[HSE06 with spin-orbit coupling] chalcopyrite AlAgS2, on the r2SCAN structure: calculated least direct gap = 3.15 eV [lab value: band gap 3.13 eV (single crystal, room-temperature gap)]
[RPBE] AlH3 in #167: volume = 9 Å³/atom [lab value: AlH3 (Pnnm): volume 9.52 Å³/atom (293 K, diffraction)]
[revTPSS] ZrRb2F6 in #164 (remark: without LO-TO splitting): highest zone-center phonon = 562 cm-1
[PBE+U] Cr2ZnO4 in #227: formation energy = -2.2 eV/atom [lab value: formation enthalpy -1539 kJ/mol (third-law analysis of published high-temperature equilibria)]
[PBE+D3] Bi4Pb7Se13 in #12: lattice constant a = 14.057 Å, lattice constant b = 4.222 Å, lattice constant c = 23.520 Å, cell angle β = 96.72 degrees [lab value: a = 13.991, b = 4.262, c = 23.432 Å (300 K, on the paper's own axes)]
[SCAN] In2Ag2GeSe6 in #9: volume = 27 Å³/atom [lab value: volume 25.76 Å³/atom (diffraction)]
[SCAN] post-perovskite IrCaO3 (remark: in its own antiferromagnetic order): magnetic moment = 0.0 μB/atom [lab value: saturation moment per atom 0.008 μB (polycrystal, 5 K, SQUID magnetometry)]
[AFQMC] B1 KF, on the r2SCAN structure: cohesive energy = 3.84 eV per atom [lab value: cohesive energy 175.8 kcal/mol (experimental atomization energy per formula unit)]